{"formula": "YPt6B2", "sg": "P6/mmm", "xc": "optB86b-vdW", "density of states within about 0.2 eV of the Fermi level [states/eV per atom]": 0.291}
{"formula": "Cu3PS4", "sg": "Pmn21, no. 31", "case": "-0.8% biaxial strain in the (001) plane", "xc": "r²SCAN", "volume [Å³/atom]": 16.9, "experimental value": "unstrained Cu3PS4 (Pmn21): volume = 17.52 Å³/atom (diffraction)"}
{"formula": "ScAlO3", "sg": "R3c", "xc": "LDA", "hole mass (harmonic mean over directions) [m_e]": 1.138}
{"formula": "Ni2CuGa", "sg": "P4/mmm, no. 123", "xc": "WC", "density of states within about 0.2 eV of the Fermi level [states/eV per atom]": 0.312}
{"formula": "RbLuO2", "sg": "P63/mmc, no. 194", "xc": "r2SCAN+D3(BJ)-ATM", "mean electron mass [m_e]": 0.58}
{"formula": "Sr2AgCuAs2", "sg": "P-6m2, no. 187", "xc": "SevenNet-0 (machine-learned potential)", "energy of formation [eV/atom]": -0.78}
{"formula": "KNa5H4F2", "sg": "Cmmm", "xc": "r2SCAN+D4", "static permittivity": 10.3}
{"formula": "PdCu2In", "sg": "P4/mmm, no. 123", "xc": "MACE-MPA-0 (machine-learned potential)", "remark": "without LO-TO splitting", "top optical phonon [cm-1]": 190}
{"formula": "ZrP2O6F2", "sg": "P-3m1, no. 164", "case": "+1% biaxial strain in the (0001) plane", "xc": "r2SCAN+D3(BJ)", "remark": "without LO-TO splitting", "top optical phonon [cm-1]": 1143}
{"formula": "PtAg3", "sg": "Pm-3m", "case": "-1% biaxial strain in the (111) plane", "xc": "HSE", "volume [Å³/atom]": 16.7}
{"formula": "GaVO4", "sg": "I-4", "case": "at 4 GPa", "xc": "GGA-PBEsol", "remark": "doubtful: it relaxed to a cell whose proportions differ from the given one's by over 8%", "volume [Å³/atom]": 13.8}
{"formula": "Cd2HfO4", "sg": "C2/m", "case": "+2.25% biaxial strain in the (001) plane", "xc": "optB88-vdW", "remark": "without LO-TO splitting", "top optical phonon [cm-1]": 655}